Computed values

WC predicts that GaB2P3 (P3m1) (remark: without LO-TO splitting) has a maximum zone-center phonon frequency (no LO-TO splitting) of 745 cm-1.
MACE-MPA-0 (machine-learned potential) gives KLi4CuO2Se (P4/mmm) a cell volume per atom of 16.9 Å³/atom.
r2SCAN+SOC predicts that Ta2RuV2N5 (P3m1) has a cell volume per atom of 9.8 Å³/atom.
MACE-MPA-0 (machine-learned potential) gives VFeIrPt (Pmmm) an incompressibility of 252 GPa.
HSE06 gives TiCuGaAl (Pmmm) (remark: without LO-TO splitting) a maximum zone-center phonon frequency (no LO-TO splitting) of 361 cm-1.
vdW-DF3-opt2 gives Mg2YZn4 (I4/mmm) an enthalpy of formation of -0.25 eV per atom.
HSE06 predicts that Li4OBr2 (I4/mmm) (+1.5% axial strain in the [110] direction) has a min. optical phonon freq. at Γ (imag. as negative) of 82.25 cm-1.
HSE06 predicts that LaYRhNi (Amm2) (remark: doubtful: it includes the strain energy of another functional's geometry) has an enthalpy of formation of -0.64 eV per atom.
r2SCAN predicts that Ba5Sb2OSe (P4/mmm) has a calculated band gap of 0.92 eV.
GFN1-xTB (tight binding) gives Ti3N (P6_322) an incompressibility of 183 GPa.
rMS-RPBEl predicts that YTiPO (P4/nmm) (lattice fixed to that of YRuPO) has a N(E) within ~0.2 eV of EF of 0.398 states/eV per atom.
PET-OMat-S (machine-learned potential) gives Cd5Sn3Se8 (R-3m) (under biaxial strain of +3% in the (0001) plane, other dimensions fixed) (remark: without LO-TO splitting) a maximum zone-center phonon frequency (no LO-TO splitting) of 130 cm-1.
r2SCAN predicts that Cu3VSe3Te (R3m) has a hole eff. mass (directional harmonic avg.) of 0.520 m0.
r2SCAN gives TaMo (Fd-3m) a room-temperature resistivity of 7.3 micro-ohm cm.
r2SCAN gives KSr2AsO (P4/mmm) a cell volume per atom of 25.2 Å³/atom.
PBEsol predicts that K2Ca2SbBi (P4mm) has an elastic Debye temperature θD of 160.8 K.
r2SCAN gives CaY2S3O (Cm) an electron effective mass m* of 0.92 m0.
HSE06 predicts that Cs2Pt3Se4 (Fmmm) has a cell volume per atom of 30.7 Å³/atom.
HSE06 predicts that Hf3TaC4 (Pmmm) has a N(E) within ~0.2 eV of EF of 0.140 states/eV per atom.
HSE06 predicts that Hf3Pb (Cmcm) has an enthalpy of formation of -0.03 eV per atom.
SevenNet-0 (machine-learned potential) predicts that Cd5MgS4Se2 (Pmm2) has a min. optical phonon freq. at Γ (imag. as negative) of 26.81 cm-1.
PBEsol predicts that Cu2GaAlSeS3 (P1) (remark: doubtful) has a static relative permittivity of 10.4.
r2SCAN predicts that CsAgPo (P4/nmm) (remark: without LO-TO splitting) has a maximum zone-center phonon frequency (no LO-TO splitting) of 86 cm-1.
r2SCAN predicts that Hf4CO3 (Pm-3m) has a cell volume per atom of 11.9 Å³/atom.
HSE06 predicts that Hf4N3 (I4/mmm) (lattice fixed to that of Nb4N3) has a N(E) within ~0.2 eV of EF of 0.353 states/eV per atom.
HSE06 predicts that SrGa2Te4 (Cccm) has an a of 6.768 Å, a length of lattice vector b of 11.77 Å, a lattice constant c of 11.83 Å, a ρ_calc of 5.202 g/cc and a mean nearest-neighbour (NN) spacing of 2.751 Å. Experimentally, it has a = 6.74, b = 11.621, c = 11.634 Å (diffraction, on the paper's own axes).
LDA gives LiTiRuAs (F-43m) an enthalpy of formation of -0.63 eV per atom.
LAK gives InAlN2 (P3m1) (+1.5% uniaxial strain along [0001], other dimensions held) an electron effective mass m* of 0.18 m0.
GW (G0W0 from PBE) predicts that half-Heusler titanium cobalt antimonide (F-43m) (+1.6% biaxial strain parallel to (001)) has a calculated band gap of 1.36 eV.
HSE06 predicts that Ca2PdAl3 (R-3m) (remark: doubtful: it includes the strain energy of another functional's geometry) has an enthalpy of formation of -0.57 eV per atom.
r2SCAN predicts that Hf6VMoSi4 (C2/m) (remark: doubtful: the average over energy may be far from the value at the Fermi level itself, and can even change the other way) has a N(E) within ~0.4 eV of EF of 0.608 states/eV per atom.
PBEsol gives full-Heusler MnCo2Al (+1.6% biaxial strain parallel to (001)) a net spin moment of 1.00 μB/atom. In the lab, unstrained MnCo2Al (Fm-3m) shows a saturation moment per atom of 0.99 μB (polycrystal, 5 K, SQUID magnetometry).